First-principles data

1. CuPt-ordered Ga<sub>0.5</sub>Al<sub>0.5</sub>As, under 1.5 GPa pressure: DFT (PBE) V/N 23.1 Å³ per atom
2. ordered CdS<sub>0.25</sub>Se<sub>0.25</sub>Te<sub>0.5</sub> (R3m): MACE-MPA-0 (machine-learned potential) bulk modulus B<sub>0</sub> 38 GPa
3. PbSn (R-3m), +3% (10-10) biaxial strain, out-of-plane dimension fixed: DFT (PBE) ⟨d<sub>NN</sub>⟩ 3.500 Å, smallest first-neighbour distance of tin 3.500 Å, distance from Sn to its farthest first-shell neighbor 3.607 Å
4. RuCrCN (P63mc): LAK density of states N(E) averaged over approximately E<sub>F</sub> ± 0.2 eV 0.678 states/eV per atom
5. PtNiAl2 (P4/mmm): optB88-vdW calculated energy band gap 0.00 eV
6. LiO<sub>2</sub>P (R-3m): MACE-MPA-0 (machine-learned potential) C44 19.96 GPa, Poisson's ratio (Voigt–Reuss–Hill average) 0.362, aggregate compressional wave velocity V<sub>P</sub> 5.976 km s⁻¹, transverse wave speed c<sub>T</sub> in a polycrystalline solid 2.780 km s⁻¹, elastic Debye temperature θ<sub>D</sub> 437.2 K
7. ordered Ta<sub>0.5</sub>Nb<sub>0.5</sub>N (P2/m), under 12 GPa pressure: PET-OMAD-S (machine-learned potential) V/N 10.1 Å³ per atom
8. MoSSe (P-6m2), -1.5% (0001) biaxial strain: PET-OMat-S+D3(BJ) (machine-learned potential) strain energy per atom 6.318 meV/atom, mean in-plane normal stress in the tension-positive convention -3.727 GPa
9. Re (P63/mmc), +1% uniaxial strain along [0001]: DFT (PBE) V/N 15.0 Å³ per atom
10. Ba<sub>2</sub>CaO<sub>6</sub>Os (Fm-3m), +1% (111) biaxial strain, out-of-plane dimension fixed: DFT (PBEsol) (remark: not the ground state) magnetic moment per atom 0.18 μB per atom
11. AlBaGeH (P3m1), at the lattice parameters of SrAlGeH: DFT (PBEsol) (remark: without LO-TO splitting) highest phonon wavenumber at q = 0 (without LO–TO splitting) 1255 1/cm; vs experimental value: unstrained AlBaGeH (P3m1): highest zone-centre phonon = 1250 cm⁻¹ (powder, infrared and inelastic neutron scattering)
12. GaN<sub>3</sub>Sc<sub>2</sub> (C2/m): DFT-LDA (remark: doubtful: it includes the strain energy of another functional's geometry) ΔH<sub>f</sub> -1.67 eV atom⁻¹
13. ordered Sn<sub>0.75</sub>Si<sub>0.25</sub>C (P-43m): DFT (PBEsol) length of lattice vector a 4.858 Å, crystallographic density D<sub>x</sub> 6.262 g/cm3, ⟨d<sub>NN</sub>⟩ 2.018 Å, smallest first-neighbour distance of silicon 1.928 Å, distance from Si to its farthest first-shell neighbor 1.928 Å
14. stannite Cu<sub>2</sub>MnS<sub>4</sub>Sn, +1.5% (001) biaxial strain, out-of-plane dimension fixed: DFT (PBEsol) (remark: doubtful) strain energy per atom 4.345 meV/atom
15. AlB<sub>2</sub>N<sub>3</sub> (C2/m): HSE06@PBE calculated minimum vertical band gap 4.438 eV
16. ordered Si<sub>0.125</sub>Ge<sub>0.875</sub> (P3m1): rSCAN calculated energy band gap 0.37 eV